ordered InP0.25As0.75 (Pmm2, orthorhombic) by r²SCAN+D3(BJ) → V/N 27.4 Å³/atom
Ir2TaMg (Fm-3m, cubic) by SG4 → V/N 15.3 Å³/atom
SnCdAg2STe3 (Cm, monoclinic), -2% strain applied along the [010] axis by r²SCAN+rVV10 → V/N 30.5 Å³/atom
B1 TaC by r2SCAN meta-GGA → V/N 11.1 Å³/atom [measured: volume = 11.04 Å³/atom (diffraction)]
ordered Ti0.5Zr0.5S1.5Se0.5 (Pm, monoclinic) by optPBE-vdW → V/N 22.6 Å³/atom
CsCaLaCl6 (P312) by r2SCAN meta-GGA → V/N 38.4 Å³/atom
Mn2YSi2 (Fmmm, orthorhombic) by GGA-PBEsol → V/N 15.1 Å³/atom
MoTa5 (P2/m, monoclinic) by HSEsol+SOC → V/N 17.2 Å³/atom